Calculated properties

formula, symmetry, system, method, remark, result, measured
ZrTiO4, Pc, +1.5% uniaxial strain along [100], GGA-PBEsol, -, longest Ti–neighbour distance in the first coordination sphere 2.063 angstrom; avg. transverse strain εT -0.465 %, -
Ti3O, P312, +1% biaxial strain in the (0001) plane, GGA-PBEsol, -, calculated bandgap energy 0.0 eV, -
TaVN₂, Amm2, "+1.6% biaxial strain in the (001) plane, other dimensions held", r²SCAN, -, avg. NN distance rNN 2.130 angstrom; minimum first-shell coordination distance d_min of N 2.111 angstrom; longest N–neighbour distance in the first coordination sphere 2.229 angstrom, -
Y₂HfNb, Pmm2, -, GGA-PBEsol, -, V/N 24 Å³/atom, -
HfNiSi₄, P2/c, -, LDA, -, calculated bandgap energy 0.0 eV, -
Fe3Co3Pb2C2, Pmmm, +1.5% biaxial strain in the (100) plane, GGA-PBEsol, -, V/N 12 Å³/atom, -
AlZr2NbO8, I-4, -2% uniaxial strain along [001], r²SCAN, -, total energy per atom referenced to zero strain 4.326 meV atom⁻¹; applied uniaxial stress (σ > 0 for tension) -6.304 GPa, -
InBiPF, -, isolated sheet, GGA-PBEsol, doubtful, ionization potential 5.3 eV, -
AgMo₃, Cmmm, -, GGA-PBE, -, density of electronic states g(E) within roughly 0.2 eV on either side of the Fermi level 0.691 states/eV per atom; mean Fermi speed 5.615 10⁵ m/s; modulus of rigidity (Hill average) 42.87 GPa; Young's modulus E in the Hill approximation 119.9 GPa; free-carrier plasma energy averaged over all directions 6.396 eV; ⟨ρλ⟩ (orientational average) 8.056 10⁻¹⁶ Ω m², -
GaAl6N7, R3m, at 20 GPa, GGA-PBEsol, -, unit cell dimension a 3.021 angstrom; c 51.80 angstrom; ρ 4.010 g/cm3; avg. NN distance rNN 1.844 angstrom; minimum first-shell coordination distance d_min of Al 1.834 angstrom; longest Al–neighbour distance in the first coordination sphere 1.848 angstrom, -
Mg₂ZnPb₂, P2/c, -, PET-OMAD-S (machine-learned potential), doubtful: it relaxed to a cell whose proportions differ from the given one's by over 8%, lowest zone-center optical phonon frequency (negative if imaginary) 15.13 cm-1, -
Pb₃ZrTi₂O₉, P4mm, +1% biaxial strain in the (001) plane, SevenNet-l3i5 (machine-learned potential), doubtful: it relaxed to a cell whose proportions differ from the given one's by over 8%, V/N 14 Å³/atom, -
TaMoIr₃Co₃, Pm, -, optB88-vdW, -, density of electronic states g(E) within roughly 0.2 eV on either side of the Fermi level 0.763 states/eV per atom; spin polarization near the Fermi level 10.73 %; largest atomic spin magnetic moment 0.456 μB, -
NiCu₂Zn, P4/mmm, -1.5% uniaxial strain along [001], PET-OMAD-S (machine-learned potential), -, V/N 11 Å³/atom, unstrained NiCu2Zn (P4/mmm): volume 12.01 Å³/atom (diffraction)
IrAsI, -, "isolated sheet, +1.5% biaxial strain in its plane", GGA-PBE, doubtful, work function Φ 4.2 eV, -
barium carbonate (BaCO₃), R3m, -, GGA-PBE, -, structural energy difference relative to the P63/mmc form -80.38 meV atom⁻¹, -